Computed values

Calculations on Cs4HfSnI12 [R-3m] with MS2 yield an electron effective mass of 0.51 electron masses. With r2SCAN+D3(BJ), we obtain for HfZrSe3Te [P3m1] (-1.5% biaxial strain in the (0001) plane, other dimensions held) a density of states within about 0.2 eV of the Fermi level of 0.162 states/eV per atom. With DFT (PBEsol), we obtain for CuCo2InO4 [C2/m] (+1% biaxial strain in the (001) plane) a volume of 10.7 Å³ per atom. With HSE06 hybrid DFT, we obtain for a two-dimensional crystal of CdMnCl4 a largest spin moment on one atom of 4.570 μB. Calculations on RuFeGa2 [P4/mmm] (at 6 GPa) with DFT-LDA yield a density of states within about 0.2 eV of the Fermi level of 0.963 states/eV per atom, a mean Fermi velocity of 3.408 10⁵ m/s and a spin polarisation near the Fermi level of -36.94 %. With DFT (PBEsol), we obtain for LaBiAl2O6 [P4/mmm] (remark: doubtful) a hole mass (harmonic mean over directions) of 1.228 m_e. With SCAN, we obtain for Li2RhAl [F-43m] (+3.6% uniaxial strain along [110], other dimensions held) a calculated band gap of 0.00 eV. Calculations on AgH2AlCO5 [Imma] (on the lattice of NaH2AlCO5) with DFT-LDA yield a calculated smallest direct gap of 2.484 eV. With DFT (PBEsol), we obtain for WNb2Mo3Co7 [R3m] a density of states within about 0.4 eV of the Fermi level of 1.182 states/eV per atom, a spin polarisation near the Fermi level of -5.67 % and a largest spin moment on one atom of 0.930 μB. With WC, we obtain for a two-dimensional crystal of ordered GeS0.5Se0.5 (+1% biaxial strain in its plane) a hole mass (harmonic mean over directions) of 0.201 m_e, an energy relative to the unstrained cell of 1.478 meV/atom and a mean in-plane stress, positive in tension of 0.657 N/m. With rSCAN, we obtain for Tb3Al [Pm-3m] (+2% uniaxial strain along [111], other dimensions held) a density of states within about 0.2 eV of the Fermi level of 0.811 states/eV per atom, a mean Fermi velocity of 2.177 10⁵ m/s, a spin polarisation near the Fermi level of 6.08 % and a largest spin moment on one atom of 6.091 μB. Calculations on a two-dimensional crystal of MoSSe (+3% biaxial strain in its plane) with r2SCAN meta-GGA yield an energy relative to the unstrained cell of 25.12 meV/atom and a mean in-plane stress, positive in tension of 4.282 N/m. As measured, MgSiN2 (Pna21) has a highest zone-centre phonon of 1026 cm⁻¹ (wurtzite-derived orthorhombic, powder, Raman). Calculations on orthorhombic MgSiN2 [Pna21] with DFT (PBE) (remark: without LO-TO splitting) yield a highest zone-center phonon of 931 cm⁻¹. Calculations on SiGe [P63/mmc] with optB88-vdW yield a volume of 19.3 Å³ per atom. Calculations on ordered ZnS0.5Te0.5 [R3m] with DFT (PBEsol) (remark: without LO-TO splitting) yield a highest zone-center phonon of 298 cm⁻¹. Calculations on TaOs2Al [Fm-3m] with DFT (PBEsol) yield a volume of 14.7 Å³ per atom. With DFT-LDA, we obtain for Na3Bi2 [C2/c] (remark: doubtful) a density of states within about 0.2 eV of the Fermi level of 0.277 states/eV per atom. Calculations on Li3Zn [I4/mmm] with PET-MAD-S 1.6 (machine-learned potential) yield a lowest optical phonon at the zone centre (negative if imaginary) of 167.8 cm⁻¹. In experiments on unstrained CoPd (alloy, Fm-3m), the saturation moment per atom is 1.165 μB (magnetic induction). With DFT (PBE), we obtain for CoPd [R-3m] (+2.25% uniaxial strain along [0001], other dimensions held) a magnetic moment of 1.08 μB per atom. Calculations on a two-dimensional crystal of MoVS4 (-0.8% uniaxial strain in its plane, at right angles to a shortest lattice vector) with DFT (PBEsol) yield a transverse strain in the plane of 0.203 %. With PBE+D3, we obtain for 3C-SiC [F-43m] (-1% biaxial strain in the (001) plane) an energy relative to the unstrained cell of 2.914 meV/atom and a mean in-plane stress, positive in tension of -4.481 GPa. With r2SCANh, we obtain for Al3PAs2 [P3m1] a calculated smallest direct gap of 3.254 eV. With DFT (PBEsol), we obtain for hexagonal diamond elemental silicon [P6_3/mmc] (-1.2% uniaxial strain along [1-100]) an energy relative to the unstrained cell of 1.538 meV/atom and a uniaxial stress, positive in tension of -2.012 GPa. Calculations on ordered W0.75Mo0.25Se2 [P-6m2] with PBE+D3(BJ) yield a lattice constant a of 3.280 Å, a lattice constant c of 25.55 Å, a density of 8.925 g/cm³, a mean distance to the nearest neighbour of 2.534 Å, a shortest distance from W to its first shell of neighbours of 2.536 Å and a longest distance from W to its first shell of neighbours of 2.536 Å. Calculations on a two-dimensional crystal of PbHgSe2 with DFT-LDA yield a hole mass (harmonic mean over directions) of 0.090 m_e. With DFT (PBE), we obtain for Er3Mn4As4 [Pmmm] a volume of 17.9 Å³ per atom. With r2SCAN meta-GGA, we obtain for ScGa3Al2As6 [P3m1] (remark: doubtful: it includes the strain energy of another functional's geometry) a formation energy of -0.59 eV per atom. With r2SCAN meta-GGA, we obtain for SiGe5P8 [Pm] a lattice constant a of 9.846 Å, a lattice constant b of 3.749 Å, a lattice constant c of 9.894 Å, a density of 3.332 g/cm³, a mean distance to the nearest neighbour of 2.297 Å and a β of the conventional cell of 119.3 °. Calculations on NbVNi6 [C2/m] (-2% uniaxial strain along [001]) with vdW-DF-C09 yield a volume of 11.3 Å³ per atom. With DFT (PBEsol), we obtain for Hf2CO [R-3m] a volume of 12.0 Å³ per atom. Calculations on CrGeTe2 [Pnnm] (+1.6% biaxial strain in the (001) plane) with BLYP yield a density of states within about 0.2 eV of the Fermi level of 0.243 states/eV per atom, a spin polarisation near the Fermi level of 98.89 % and a largest spin moment on one atom of 3.825 μB. With DFT (PBEsol), we obtain for Ag2In3 [P-3m1] a density of states within about 0.2 eV of the Fermi level of 0.408 states/eV per atom.